First-principles data

When cerium tetraboride (CeB4) (P4/mbm) is calculated with vdW-DF2, the unit-cell edge length a is 7.275 angstrom and the cell length c is 4.157 angstrom. As measured, it has a = 7.208, c = 4.092 Å (UB4 type).

When dithallium tritelluride (Tl2Te3) (Cc) is calculated with r²SCAN+rVV10, the formation energy per atom is -0.18 eV atom⁻¹. Measurements on Tl2Te3 (C2/c) find a formation enthalpy of -90.2 kJ/mol (at 298 K, by electromotive force measurements).

When L10 iron platinum (P4/mmm) is calculated with B3LYP, the V/N is 14.7 Å³ per atom. Experimentally, it has a volume of 13.70 Å³/atom (diffraction).

When Re2P (Pnma) is calculated with hybrid DFT (HSE06), the unit-cell edge length a is 5.501 angstrom, the b is 2.933 angstrom and the cell length c is 10.004 angstrom. In experiments on it, a = 5.54, b = 2.939, c = 10.04 Å (diffraction, on the paper's own axes).

We ran SCAN on Mn3Sn (P6_3/mmc) (remark: in the listed cell's axes, as a mean over any domains of the calculated Cmcm structure) and found that its stiffness matrix element C11 is 93.9 GPa, its stiffness matrix element C12 is -7.5 GPa, its stiffness matrix element C13 is 28.7 GPa, its stiffness matrix element C33 is 158 GPa, its stiffness matrix element C44 is 49.1 GPa and its stiffness matrix element C66 is 50.7 GPa. In experiments on it, the C13 is 18.1 GPa (hexagonal kagome, antiferromagnetic, single crystal, 300 K, resonant ultrasound spectroscopy), the C33 is 165.3 GPa (hexagonal kagome, antiferromagnetic, single crystal, 300 K, resonant ultrasound spectroscopy), the C44 is 52 GPa (hexagonal kagome, antiferromagnetic, single crystal, 300 K, resonant ultrasound spectroscopy) and the C66 is 50.8 GPa (hexagonal kagome, antiferromagnetic, single crystal, 300 K, resonant ultrasound spectroscopy).

We ran vdW-DF-cx on enargite-type copper thiophosphate and found that its formation energy per atom is -0.30 eV atom⁻¹.

We ran r²SCANh on half-Heusler LuPtBi and found that its unit-cell edge length a is 6.608 angstrom. When it is measured, a = 6.58 Å (half-Heusler (MgAgAs type), single crystal, X-ray diffraction).

We ran an optimally tuned hybrid with spin-orbit coupling on 2D layered perovskite cesium antimony iodide (on the r2SCAN+rVV10 structure) and found that its calculated Eg is 2.25 eV. In experiments on it, the band gap is 1.95 eV (layered polymorph, powder, UV-vis reflectance).

When InSb2Se4Br (C2/m) is calculated with revPBE+D3, the unit-cell edge length a is 20.481 angstrom, the b is 3.986 angstrom, the cell length c is 11.707 angstrom and the beta is 118.09 degrees. In the lab, it shows a = 20.772, b = 4.002, c = 11.939 Å (293 K, X-ray diffraction, on the paper's own axes).

When NZP-type RbTi2(PO4)3 is calculated with HSEsol, the shear modulus of a randomly oriented polycrystal is 65.6 GPa, the isotropic Young's modulus is 170 GPa, the isotropic Poisson ratio ν is 0.294, the stiffness matrix element C11 is 191 GPa, the stiffness matrix element C12 is 80.1 GPa and the stiffness matrix element C13 is 118 GPa.

When cubic cesium sodium iron chloride (on the r2SCAN+U+rVV10 structure) is calculated with G₀W₀@HSE06, the calculated direct band gap is 4.78 eV. In the lab, it shows a band gap of 2.48 eV (cubic ordered double perovskite, single crystal, 90 K, optical absorption).

When spinel zinc chromite is calculated with optB86b-vdW, the V/N is 10.3 Å³ per atom. Experiment gives it a volume of 10.32 Å³/atom (298 K, diffraction).

We ran optB86b-vdW on Heusler Co2FeGe (Fm-3m) and found that its unit-cell edge length a is 5.691 angstrom. Experiment gives Co2FeGe (Fm-3m) a = 5.738 Å (Heusler).

We ran optB86b-vdW on lutetium nickel borocarbide (LuNi2B2C) (I4/mmm) and found that its stiffness matrix element C33 is 314 GPa, its stiffness matrix element C44 is 56.5 GPa and its stiffness matrix element C66 is 147 GPa. Experimentally, it has a C33 of 306.8 GPa (77 K, ultrasonic phase method), a C44 of 59.7 GPa (77 K, ultrasonic phase method) and a C66 of 157.1 GPa (77 K, ultrasonic phase method).

We ran r²SCAN0 on L12 CrPt3 (remark: in its own antiferromagnetic order) and found that its magnetic moment per atom is 0.00 μB per atom. When it is measured, the saturation moment per atom is 0.63 μB (spontaneous magnetization).

When orthorhombic perovskite strontium hafnate (Pnma) is calculated with DFT (PBE), the formation energy per atom is -3.34 eV atom⁻¹. When SrHfO3 (Pnma) is measured, the formation enthalpy is -426.26 kcal/mol (298 K).

When bismuth telluride iodide (BiTeI) (P3m1) is calculated with SCAN (remark: without LO-TO splitting), the highest optical phonon frequency at Γ is 149 cm^-1. Experiment gives it a highest zone-centre phonon of 150 cm⁻¹ (trigonal layered ambient-pressure phase, single crystal, polarised Raman spectroscopy).

When alpha-VIr (Cmmm) is calculated with OFR2, the magnetic moment per atom is 0.00 μB per atom.

We ran B3LYP on SrHI3O9 (P2_1/c) and found that its V/N is 16.4 Å³ per atom.

When cubic hafnium(IV) nitride (I-43d) is calculated with DFT (PBEsol), the shear modulus of a randomly oriented polycrystal is 147 GPa, the isotropic Young's modulus is 370 GPa, the isotropic Poisson ratio ν is 0.255, the stiffness matrix element C11 is 460 GPa, the stiffness matrix element C12 is 148 GPa and the stiffness matrix element C13 is 148 GPa.

When MgFe2O4 (Imma) is calculated with AM05, the shear modulus of a randomly oriented polycrystal is 70.1 GPa, the isotropic Young's modulus is 183 GPa and the isotropic Poisson ratio ν is 0.307. Experiment gives MgFe2O4 (alloy, Fd-3m) a shear modulus of 80.1 GPa (ultrasonics at 300 MPa).

When PbVO3Cl (Pnma) is calculated with DFT (PBE), the unit-cell edge length a is 10.607 angstrom, the b is 5.329 angstrom and the cell length c is 7.413 angstrom. In the lab, it shows a = 10.022, b = 5.288, c = 7.171 Å (single crystal, 153 K, single-crystal X-ray diffraction, on the paper's own axes).

When zinc-blende beryllium telluride is calculated with DFT (PBEsol), the formation energy per atom is -0.35 eV atom⁻¹.

We ran HSE06+D3 on cerium tritelluride (CeTe3) (Cmcm) and found that its Ce spin magnetic moment ms is 1.00 Bohr magnetons.

We ran r²SCAN+D4 on Re4Si7 (Cm) and found that its unit-cell edge length a is 23.081 angstrom, its b is 3.132 angstrom, its cell length c is 8.269 angstrom and its beta is 92.77 degrees.

When gold trichloride (AuCl3) (P2_1/c) is calculated with DFT (r2SCAN), the calculated direct band gap is 1.56 eV.

When gallium antimonide (GaSb) is calculated with PET-OMat, Reuss's bound at 300 K, on a structure that the potential relaxed and DFT didn't, the bulk modulus B is 41 GPa. Measurements on it find a bulk modulus of 56.35 GPa (cubic, 298 K).

When vulcanite copper(II) telluride (Pmmn) is calculated with r²SCAN+D3, the longitudinal acoustic velocity (vL) is 2.79 km s⁻¹, the S-wave velocity VS is 1.58 km s⁻¹ and the characteristic Debye temperature Θ is 181 K.

We ran LAK on B11 TiAu and found that its formation energy per atom is -0.39 eV atom⁻¹.

We ran rVV10 on sodium trihydrogen selenite (NaH3Se2O6) (P2_1/c) and found that its V/N is 11.8 Å³ per atom.

When lacunar spinel GaV4S8 (F-43m) is calculated with r²SCAN+rVV10, the V spin magnetic moment ms is 1.15 Bohr magnetons. Experimentally, GaV4S8 (R3m) has an ordered moment of 0.3 μB (for V, the larger of two sites' moments, at 1.5 K, by neutron diffraction, on a powder).

When rock-salt lithium chloride is calculated with RPBE (remark: without LO-TO splitting), the highest optical phonon frequency at Γ is 130 cm^-1. Experimentally, LiCl (Fm-3m) has a highest zone-centre phonon of 201 cm⁻¹ (film, far-infrared transmission).